Calculated properties

compound; symmetry; system; experimental value; functional; remark; result
TiZrBi; No. 139; -; -; r2SCAN; without LO-TO splitting; top zone-centre optical mode 242 cm^-1
SrIrRhB2; No. 119; -; -; HSE12s; -; volume per atom 16.1 Å³ per atom
CoB; No. 62; (001) in-plane biaxial strain of -1.6%; unstrained CoB (Pnma): volume = 7.86 Å³/atom (diffraction); r2SCAN; -; volume per atom 7.4 Å³ per atom
ordered BaGa0.5Al0.5; No. 160; (0001) in-plane biaxial strain of +3%; -; PET-OMat-S (machine-learned potential); -; "E_strain 11.65 meV per atom; half-trace of the in-plane stress tensor (compression negative) 1.442 GPa"
TiNbC2; No. 166; -; -; PBEsol; -; E_form -0.81 eV per atom
Cs2RbGaF6; No. 148; -; -; PBEsol; -; theoretical E_gap 6.21 eV
Cd4Be2STe5; P3m1; -; -; r2SCAN-L; -; electron band mass 0.17 mₑ
GaAs; No. 194; -; -; LDA; doubtful; mean magnitude of the group velocity on the Fermi surface 8.914 10⁵ m/s
CdPb3S3Se; R3m; -; -; r2SCAN; without LO-TO splitting; top zone-centre optical mode 242 cm^-1
LaSc2LuO6; P3m1; on the lattice of LaY2LuO6; -; r2SCAN; -; "lowest zone-center optical phonon frequency (negative if imaginary) 48.78 cm^-1; orientationally averaged electronic relative permittivity ε_r,∞ 4.486; polarization-averaged long-wavelength refractive index 2.118; birefringence (n_e − n_o) -0.037"
VIr3Al2; No. 123; -; -; r2SCAN+D3(BJ)-ATM; -; density of electronic states g(E) within roughly 0.4 eV on either side of the Fermi level 0.415 states/eV per atom
orthorhombic LaTaO4; -; -; -; RS-DDH; -; theoretical E_gap 5.40 eV
L12 Ni3Al; -; (001) in-plane biaxial strain of -0.8%; -; PBEsol+DMFT; -; "max. long-lived d moment (PM state) 0.154 Bohr magnetons; max. instantaneous d moment 0.999 Bohr magnetons; quasi-particle mass in units of the bare band mass 1.655"
V2MoO8; No. 35; -; -; r2SCAN; without LO-TO splitting; top zone-centre optical mode 1007 cm^-1
RuPdSi2; No. 123; -; -; HSE06; -; theoretical E_gap 0.00 eV
MgTaZn2; Fm-3m; -; -; HSE06; -; lowest zone-center optical phonon frequency (negative if imaginary) 147.1 cm^-1
SrNb2O6; No. 55; -; -; WC; doubtful: it includes the strain energy of another functional's geometry; E_form -3.01 eV per atom
In4GaP5; Imm2; -; -; PBEsol; -; lowest zone-center optical phonon frequency (negative if imaginary) 55.84 cm^-1
SnGeBi2Te5; No. 160; +2.4% [1-100] uniaxial strain, lateral dimensions fixed; -; r2SCAN+rVV10; -; "average nearest-neighbor distance ⟨d_NN⟩ 3.011 Å; shortest Sn–neighbor distance in the first coordination shell 2.971 Å; distance from tin to the furthest atom in its first coordination sphere 2.993 Å"
Mg3Zr; No. 123; -; -; LDA; -; "density of electronic states g(E) within roughly 0.2 eV on either side of the Fermi level 0.611 states/eV per atom; mean magnitude of the group velocity on the Fermi surface 4.883 10⁵ m/s"
phi-AgIn2; No. 140; -; -; PBEsol; -; density of electronic states g(E) within roughly 0.2 eV on either side of the Fermi level 0.392 states/eV per atom
Ti3Fe2Ga; P4/mmm; -; -; HSE06; -; lowest zone-center optical phonon frequency (negative if imaginary) 103.9 cm^-1
ordered ZnGeP1.5Sb0.5; No. 5; -; -; PBEsol; -; "polycrystalline transverse sound velocity 3.036 km/s; Debye temperature (elastic) 360.7 K"
Ni6TaSb; Cmmm; on the lattice of Ni6BiSb; -; PET-OMat-S (machine-learned potential); without LO-TO splitting; top zone-centre optical mode 223 cm^-1